DFT results

| crystal | symmetry | case | method | remark | result | experiment |
|---|---|---|---|---|---|---|
| Ga2SeS | Cm | sheet, 4 layers | r²SCAN+D3(BJ) | - | cleavage energy E_cl 0.3 J m⁻² | - |
| Cd5SSe4 | R3m | (11-20) surface, 6.5 Å film | DFT (PBE) | - | surface energy σ 0.3 J m⁻² | - |
| ZrTi2N3 | P-3m1 | Hf_Zr, 1-in-4 replacement | MACE-MPA-0 (machine-learned potential) | - | energy of substitution -0.3 eV | - |
| Ga2AlSb3 | P3m1 | (11-20) facet, 8.8 Å slab | DFT (PBE) | - | surface energy σ 0.5 J m⁻² | - |
| Ti2HfCN2 | I4/mmm | - | DFT (PBEsol) | - | cell length a 3.101 Å; unit-cell parameter c 12.92 Å; density ρ 8.402 g/cm^3; average nearest-neighbor distance 2.106 Å; separation of the closest pair of atoms 2.064 Å | - |
| Cs4SnPb3I12 | Pm | - | PET-OMat-S (machine-learned potential) | - | polycrystalline shear modulus in the Voigt-Reuss-Hill approximation 4.37 GPa; VRH-averaged elastic modulus E 11.32 GPa; highest phonon frequency at q = 0 for the cell used in the calculation 121.2 cm⁻¹; mixing enthalpy with respect to Pnma CsPbI3 and Pnma CsSnI3 0.121 meV per atom; Hill-averaged Poisson ratio 0.295; v_L (polycrystal) 1.766 km s⁻¹ | - |
| Al2InF9 | P-3m1 | - | DFT (PBE) | - | volume per atom 14 Å3/atom | - |
| Zr2Ag | I4/mmm | (001) facet, 6.1 Å slab | DFT (PBE) | - | surface energy σ 2.3 J m⁻² | - |
| Re2AlB2 | Cmmm | - | SCAN | - | density of states within about 0.4 eV of the Fermi energy 0.275 states/eV per atom | - |
| γ-Fe | - | - | DFT (PBE) | not the ground state | density of states within about 0.2 eV of the Fermi energy 1.470 states/eV per atom; average v_F 3.748 10⁵ m/s; spin polarization P close to the Fermi level 14.36 %; largest local magnetic moment (spin contribution) 1.032 Bohr magnetons | ordered moment = 0.7 μB (fcc, for Fe, metastable fcc phase) |
| HfTiN | Pmn21 | neutral Hf-on-Ti antisite, 24-atom cell | DFT (PBE) | - | density of states within about 0.4 eV of the Fermi energy 0.486 states/eV per atom | - |
| SnPtS4 | C2/m | - | rev-vdW-DF2 | - | cell length a 12.69 Å; unit-cell edge length b 3.629 Å; unit-cell parameter c 6.282 Å; density ρ 5.803 g/cm^3; average nearest-neighbor distance 2.437 Å; interaxial angle β in the conventional cell 119.0 deg | - |
| YPtSb | F-43m | Hf_Y, 1-in-8 replacement | MACE-MPA-0+D3(BJ) (machine-learned potential) | - | energy of substitution 0.7 eV | - |
| Ba4Ta2O9 | P6_3/m | neutral V_Ba (site 3 of 3), 30 atoms per supercell, pure elements as reference | SCAN | doubtful: it includes the strain energy of another functional's geometry | formation energy 9.1 eV | - |
| Co2GeSi | P2_1 | (001) facet, 13.5 Å slab | DFT (PBEsol) | - | average nearest-neighbor distance 2.296 Å; slab thickness between the outermost nuclei 12.80 Å; separation of the closest pair of atoms 2.206 Å | - |
| HfTaSe4 | C2/m | sheet, 2 layers | PBE+D3(BJ) | - | density of states within about 0.2 eV of the Fermi energy 0.375 states/eV per atom | - |
| InAl3AsPSb2 | Cm | - | PBE+D3 | - | direction-averaged hole mass m_h (harmonic mean) 0.159 m_e | - |
| Pb2SeTe | R-3m | (11-20) facet, 9.0 Å slab | hybrid DFT (HSE06) | - | valence band maximum below the vacuum level 5.2 eV | - |
| GeSiO4 | Pmn2_1 | (100) facet, 8.4 Å slab | HSE06@PBE | - | valence band maximum below the vacuum level 8.3 eV | - |
| InS | P6_3/mmc | sheet, N = 4 layers | RPBE+D3(BJ) | - | valence band maximum below the vacuum level 6.0 eV | - |
| altaite (PbTe) | - | - | MACE-MPA-0 (machine-learned potential) | - | volume per atom 35 Å3/atom | volume = 33.36 Å³/atom (120 K, diffraction) |
| HfW2TiO8 | Cmmm | (010) facet, 6.9 Å slab | DFT (PBEsol) | - | density of states within about 0.2 eV of the Fermi energy 0.568 states/eV per atom | - |
| monoclinic InSe | - | sheet, N = 3 layers | PBE+D3(BJ) | - | electron affinity χ 4.1 eV | InSe (layered, R3m): electron affinity = 4.45 eV (few layers) |
| Hf6CN5 | C2/m | (100) facet, 6.8 Å slab | AM05 | - | work function 2.1 eV | - |
| InCu3O2 | R-3m | (0001) facet, 13.0 Å slab | PBE+D3 | doubtful: it includes the strain energy of another functional's geometry | surface energy σ 0.4 J m⁻² | - |
| LaYC2I2 | Cm | - | WC | doubtful: it includes the strain energy of another functional's geometry | ΔH_f -1.0 eV per atom | - |
| WSSe | R3m | sheet, N = 2 layers | PBE+D3(BJ) | - | cleavage energy E_cl 0.6 J m⁻² | - |
| Ge7Si5 | P3m1 | neutral Ge vacancy (site 4 of 7), 48-atom cell, Ge-rich | WC | doubtful: it includes the strain energy of another functional's geometry | formation energy 2.2 eV | - |
| Mg2CdC3N6 | C2/m | - | rVV10 | - | calculated bandgap energy 2.8 eV | - |
| orthorhombic MoGe2 | - | (001) facet, 4.3 Å slab | DFT (PBEsol) | - | surface energy σ 2.4 J m⁻² | - |
| WMo3S4Te4 | P3m1 | Cl_S (site 3 of 4), 1-in-16 replacement | DFT (LDA) | doubtful: it includes the strain energy of another functional's geometry | energy of substitution 0.7 eV | - |
| HfTiO4 | P2_1 | (001) facet, 5.1 Å slab | DFT (PBE) | doubtful: it includes the strain energy of another functional's geometry | surface energy σ 2.3 J m⁻² | - |